- SrGaSiH (P3m1), (11-20) surface, 4.2 Å film: HSE06@PBE E_vac − E_CBM 2.96 eV
- Na3As-type Li₃P, P-site Si (Si(P)), +2% (0001) epitaxial strain, dopant fraction 1/18: AM05 (remark: doubtful) net μ_spin per cell 0.469 μB, maximum local spin moment 0.148 μB
- 4H-SnS2 (P63mc), sheet, 2 layers: HSE calculated minimum direct energy gap 2.538 eV [experimental value: bulk SnS2 (P-3m1): smallest direct gap 2.88 eV (optical measurement)]
- AlCl₆Ga (C2): PBE+D3(BJ) mean atomic volume 22.8 A^3/atom
- NbCd3 (Pm-3m), (111) surface, 4.9 Å film: GGA-PBEsol surface energy σ 1.26 J m⁻²
- rutile SnO2 (P42/mnm), (100) surface, 7.2 Å film: PW91 E_vac − E_CBM 6.55 eV [experimental value: SnO2 (P42/mnm): electron affinity 4.8 eV]
- Co3NiSi8 (C2/m), neutral Co vacancy (site 2 of 2), 36-atom cell: GGA-PBEsol mean density of states in a window of roughly ±0.4 eV centred on E_F 0.248 states/eV per atom
- Nb6AlIn (Pm-3), Ta substituting for Nb, 16.7% Ta: optB88-vdW mean density of states in a window of roughly ±0.4 eV centred on E_F 1.270 states/eV per atom